DFT (PBEsol) gives MgTiO3 in C2/m a B_0 of 121 GPa. When MgTiO3 (R-3) is measured, the bulk modulus is 161 GPa (single crystal, high-pressure single-crystal X-ray diffraction).